Within PET-OMat-S (machine-learned potential), BiCsSe2 in R-3m (with the lattice vectors of SmCsSe2) is found to have an elastic stiffness c44 of 17.53 GPa, a Poisson's ratio (Voigt–Reuss–Hill average) of 0.295, a v_L (polycrystal) of 2.977 km s⁻¹, a shear sound speed (polycrystalline) of 1.605 km s⁻¹ and a Debye temperature from elastic constants of 163.9 K.

Within PBEsol, NaAgTa2N4 in P1 (at 8 GPa) is found to have a m_e* of 0.51 m₀.

Co5CuAl6 in Cmmm was studied in HSE06, where its calculated band gap E_g equals 0.0 eV.

CsRbOsCl4Br2 in I-4m2 was studied in MS-PBEl, where its magnetic moment per atom equals 0.2 Bohr magnetons per atom.

HfMo2TiO8 in P2/m was studied in LDA, where its density of states within about 0.4 eV of the Fermi energy equals 0.520 states/eV per atom, its spin polarisation in the vicinity of the Fermi level equals 55.49 % and its max. atomic spin moment m_s equals 1.456 Bohr magnetons.

Within r²SCAN, IrCuO4 in I41md is found to have an E_form of -0.7 eV atom⁻¹.

tungsten diselenide (WSe2) in P-6m2 was studied in GFN1-xTB (tight binding) (remark: doubtful: it relaxed to a cell whose proportions differ from the given one's by over 8%), where its m_e* equals 0.69 m₀.

HfZrTiPtS8 in P2/m was studied in r2SCAN+rVV10, where its energy at which optical absorption first reaches 10 per micrometre equals 1.506 eV, its R(589 nm) equals 42.36 %, its n(589 nm) equals 3.916, its imaginary refractive index (589 nm) equals 1.735, its n(193 nm) equals 1.885 and its imaginary refractive index (193 nm) equals 1.703.

Within r2SCAN+SOC, La2Pd4Al3Si in P-4m2 (with the lattice vectors of La2Pd4Ga3Si) is found to have a calculated band gap E_g of 0.0 eV.

Within WC, BaSiN2 in I-42d is found to have a V/N of 14 Å³/atom. As measured, BaSiN2 (Cmce) has a volume of 15.09 Å³/atom (150 K, diffraction).

Within HSE06, K4Ca4AsP3 in P-1 is found to have an E_form of -0.9 eV atom⁻¹.

Within PET-MAD-S 1.6 (machine-learned potential), Cs2PbF2Cl4 in I4/mmm is found to have a softest optical mode frequency at q = 0 (negative if unstable) of -28.65 1/cm.

Y4SiGeTe2 in Imma (ordered, space group Imma, 62% unlike pairs) was studied in MS-PBEl (remark: doubtful: it includes the strain energy of another functional's geometry), where its energy difference ΔE with respect to the P2/m ordered configuration equals 48.57 meV/atom.

ZnTiBr6 in Fm-3m was studied in HSE06, where its calculated band gap E_g equals 1.6 eV.

Within PBEsol, Ga5As2Sb3 in R3m (under biaxial strain of -0.75% in the (0001) plane) is found to have a density of states within about 0.2 eV of the Fermi energy of 0.032 states/eV per atom, an elastic strain energy of 1.308 meV/atom and an average of the two in-plane principal stresses (tension taken as positive) of -0.980 GPa.

Within r²SCAN, Al3Ga4P6As in R3m is found to have an E_form of -0.6 eV atom⁻¹.

SrCu2O3 in Pmmn was studied in r²SCAN, where its density of states within about 0.4 eV of the Fermi energy equals 0.293 states/eV per atom.

Within TASK, RaBi2O6 in P-31m (on the lattice of RaSb2O6) is found to have a m_e* of 0.55 m₀.

Sn6CSe2 in C2/m was studied in r²SCAN, where its E_form equals 0.3 eV atom⁻¹.

Within MACE-MPA-0 (machine-learned potential), Ca2Li4Zn3Ga in P-4m2 is found to have a K_0 of 28 GPa.

Within PBEsol, YAl2Ga6 in P6/mmm (remark: doubtful: the k-mesh, or the interpolation on it, may be too coarse) is found to have a density of states within about 0.2 eV of the Fermi energy of 0.389 states/eV per atom.

BaHfNb2O8 in P-3m1 was studied in DD-r2SCANH, where its calculated band gap E_g equals 7.2 eV.

KNaSr2Cl6 in R3 (+1.5% uniaxial strain along [11-20]) was studied in PBEsol, where its V/N equals 31 Å³/atom.

Within HSE06, BeZnSeTe in Pmm2 is found to have a cell length a of 3.971 Å, a b lattice parameter of 4.006 Å, a c lattice constant of 5.708 Å, a density of 5.139 g/cm³ and a mean nearest-neighbour distance of 2.384 Å.

Within r2SCAN+D4, C13H12N2O2 in P-1 (under biaxial strain of +1.6% in the (001) plane) is found to have a V/N of 10 Å³/atom. In the lab, unstrained C13H12N2O2 (P-1) shows a volume of 10.06 Å³/atom (298 K, diffraction).

Within r2SCAN+SOC, Hf6CSb in R-3 (remark: doubtful: it includes the strain energy of another functional's geometry) is found to have an E_form of -0.4 eV atom⁻¹.

Ti2SiMoC4 in C2/m was studied in PBEsol, where its E_form equals -0.3 eV atom⁻¹.

Ga3AlAs3Sb in R3m (under biaxial strain of +2.4% in the (0001) plane) was studied in PET-OMat-S+D3(BJ) (machine-learned potential), where its V/N equals 25 Å³/atom.

Within MACE-MPA-0 (machine-learned potential), Hf2V2SiGe in Cmmm is found to have a V/N of 16 Å³/atom.

Within PBEsol, Ti3Rh in Cmcm is found to have a density of states within about 0.2 eV of the Fermi energy of 1.010 states/eV per atom, a G_Hill of 63.21 GPa, a Young's modulus (Voigt–Reuss–Hill average) of 167.2 GPa, a Poisson's ratio (Voigt–Reuss–Hill average) of 0.323, a v_L (polycrystal) of 5.987 km s⁻¹ and a shear sound speed (polycrystalline) of 3.062 km s⁻¹.

Within BEEF-vdW, MgCdSe2 in P4/mmm is found to have an E_form of -0.8 eV atom⁻¹.

alpha-vanadium(V) oxide (+0.75% shear deformation between [010] and [001]) was studied in PBEsol, where its elastic strain energy equals 0.076 meV/atom and its shear stress σ_s equals 0.241 GPa.